Calculated properties

| crystal | symmetry | case | method | calculated widest gap near the Fermi level [eV] | calculated gap between filled and empty levels [eV] | expt. |
|---|---|---|---|---|---|---|
| Hf3ZrS3Se5 | P3m1 | - | HSE | 0.752 | 0.752 | - |
| ScGe2SbTe5 | P3m1 | - | HSE | 0.709 | 0.709 | - |
| rutile-type ZrO2 | P42/mnm | Cl substituting for O, 1 in 16 | r2SCAN+D3(BJ) | 3.897 | 0.000 | undoped ZrO2 (phase not stated): band gap = 5.8 eV |
| LaLuO3 | P-3m1 | neutral O vacancy (12-fold site), 30-atom cell | HSE06@PBE | 3.358 | 1.835 | LaLuO3 (Pnma): optical gap = 5.6 eV (at an unstated temperature, on a single crystal) |
| 2H β-GaSe | - | at a (0001) biaxial strain of -0.8% | r2SCAN+D3(BJ) | 1.493 | 1.493 | unstrained GaSe (P63/mmc): band gap = 1.94 eV (photoconductivity onset) |
| GaInPAs | P3m1, No. 156 | - | GGA-PBEsol | 0.266 | 0.266 | - |
| magnesium zinc oxide (Mg<sub>3</sub>ZnO<sub>4</sub>) | Cmmm, No. 65 | Mg<sub>Zn</sub><sup>0</sup> defect, 32-atom supercell under -1% (001) biaxial strain ({110} of the parent cubic lattice) | HSE06@PBE | 5.590 | 5.590 | - |
| W<sub>2</sub>SeTe<sub>3</sub> | P3m1, No. 156 | V<sub>Se</sub><sup>0</sup> defect, 24-site supercell | rev-vdW-DF2 | 0.408 | 0.408 | - |